Calculated properties

* rhombohedral Li2MgAg4Zn [R-3m], (10-10) face, 5.3 Å thick film: GGA-PBE (remark: doubtful) average DOS within approximately ±0.2 eV of the Fermi level 0.423 states/eV per atom
* HfZrS4 [P2/m], Cl substituting for S (next to 1 Hf and 2 Zr), under +2% of biaxial strain in the (100) plane ({0001} on the underlying hexagonal axes), 1 in 16: rev-vdW-DF2 substitution energy E_sub -0.17 eV
* rhombohedral InGaSe3 [R3m]: r2SCAN+rVV10 me* 0.12 m_e
* white tin (Sn), (100) face, 8.7 Å thick film: LDA average DOS within approximately ±0.2 eV of the Fermi level 0.544 states/eV per atom
* orthorhombic ZrPtSi [Pnma], (010) face, 3.9 Å thick film: GGA-PBE surface formation energy 2.11 J/m2
* tetragonal scheelite BiVO4 [I41/a], (001) face, 8.7 Å thick film: r²SCAN electron affinity 5.24 eV
* TiSi2, (010) film, about 8 Å thick: LDA workfunction 4.75 eV
* tetragonal TaNb2C3 [I4/mmm], (001) face, 13.4 Å thick film: LDA workfunction 3.92 eV
* orthorhombic NbWMo2S8 [Pmm2], neutral v_S (next to 2 Mo and 1 Nb), 24-atom supercell: optB88-vdW average DOS within approximately ±0.4 eV of the Fermi level 0.240 states/eV per atom
* cubic BaSrCr2O6 [Fm-3m], vanadium-on-chromium substitution, 1 out of 8: GGA-PBEsol (remark: doubtful) average DOS within approximately ±0.4 eV of the Fermi level 0.459 states/eV per atom, spin polarisation in the vicinity of the Fermi level 15.20 %
* alpha-Ta, (111) face, 7.6 Å thick film: LDA average DOS within approximately ±0.2 eV of the Fermi level 1.160 states/eV per atom
* rhombohedral TiTa2NbC4 [R3m], Hf_Ti, 1 out of 4: GGA-PBE average DOS within approximately ±0.4 eV of the Fermi level 0.324 states/eV per atom
* cubic Mg3P2 [Pn-3m], (111) face, 13.8 Å thick film: revPBE+D3 theoretical band gap 1.36 eV [measured: bulk Mg3P2 (Ia-3): band gap = 1.6 eV (approximate value)]
* rutile-type WO2, (100) face, 7.5 Å thick film: revPBE workfunction 5.77 eV [measured: WO2 (P21/c): work function = 4.95 eV]
* rhombohedral MgZnTe2 [R3m], (11-20) face, 8.8 Å thick film: GGA-PBEsol mean nearest-neighbour (NN) spacing 2.637 Å, slab thickness between the outermost nuclei 7.366 Å, closest atom–atom distance 2.575 Å
* tetragonal SnSiGe2 [P-4m2]: LDA V/N 23.7 Å³ per atom
* monoclinic Mg3Zn2O5 [C2/m], Cu_Zn, 1 out of 6: GGA-PBE lattice parameter along the a axis 10.05 Å, cell length b 3.046 Å, cell length c 7.420 Å, ⟨d⟩ from the doped site to its 6 NNs 2.163 Å, change in average atomic volume -0.149 %
* monoclinic CoNi5Cu2 [Pm]: GGA-PBE theoretical band gap 0.00 eV
* trigonal InGa2AsSb2 [P3m1], (11-20) face, 8.8 Å thick film: GGA-PBE mean nearest-neighbour (NN) spacing 2.615 Å, slab thickness between the outermost nuclei 7.743 Å, closest atom–atom distance 2.461 Å
* ZnGa2S4, Al_Zn in a sheet, 1 out of 4: GGA-PBEsol lattice parameter along the a axis 3.679 Å, distance between the outermost atomic planes 9.028 Å, ⟨d⟩ from the doped site to its 6 NNs 2.421 Å, relative change in area per atom 1.317 %
* monoclinic Sn3Ge5S3Se5 [Pm], 2D slab, 1-layer: HSE06@PBE theoretical direct band gap 1.480 eV
* rhombohedral FeBr3 [R-3]: HSE magnetization M 1.25 μB per atom
* WMoS2Te2 [P-6m2], neutral W vacancy, 24-atom cell, from the pure elements: MACE-MPA-0 (machine-learned potential) (remark: doubtful: it includes the strain energy of another functional's geometry) formation enthalpy 3.59 eV
* MnFeB2 [Pmn21], (100) surface, 5.9 Å film: GGA-PBEsol average DOS within approximately ±0.2 eV of the Fermi level 0.521 states/eV per atom, spin polarisation in the vicinity of the Fermi level -51.85 %, largest local magnetic moment (spin contribution) 2.455 μ_B
* TiNbRu2 [Fm-3m], Fe substituting for Ru, 1 in 16: GGA-PBE (remark: doubtful) average DOS within approximately ±0.4 eV of the Fermi level 0.773 states/eV per atom, spin polarisation in the vicinity of the Fermi level 7.95 %
* omega-Ti: GGA-PBE average DOS within approximately ±0.2 eV of the Fermi level 0.968 states/eV per atom
* WC [P63mc], (10-10) surface, 10.8 Å film: PET-OMAD-S (machine-learned potential) surface formation energy 1.82 J/m2 [measured: WC (P-6m2): mean surface energy = 2.8 J/m²]
* hexagonal LaPtIn [P-62m], Pb_In, doped with 16.7% lead: GGA-PBEsol average DOS within approximately ±0.4 eV of the Fermi level 0.625 states/eV per atom
* trigonal TaWS3Se [P3m1]: r2SCAN+rVV10 average DOS within approximately ±0.4 eV of the Fermi level 0.341 states/eV per atom
* trigonal InAl5P6 [P3m1], neutral v_P (site 2 of 6), 48-atom supercell: r²SCAN (remark: doubtful: the moment doesn't fit the electron count, so bands are partly filled on this k-mesh) net spin magnetic moment per cell 0.778 μ_B, largest local magnetic moment (spin contribution) 0.056 μ_B
* AlPS4 [I-4], Ge substituting for P, 20% Ge: r2SCAN0 (remark: doubtful) net spin magnetic moment per cell 0.500 μ_B, largest local magnetic moment (spin contribution) 0.074 μ_B
* trigonal Te [P3121]: r²SCAN theoretical band gap 0.47 eV [measured: band gap = 0.33 eV]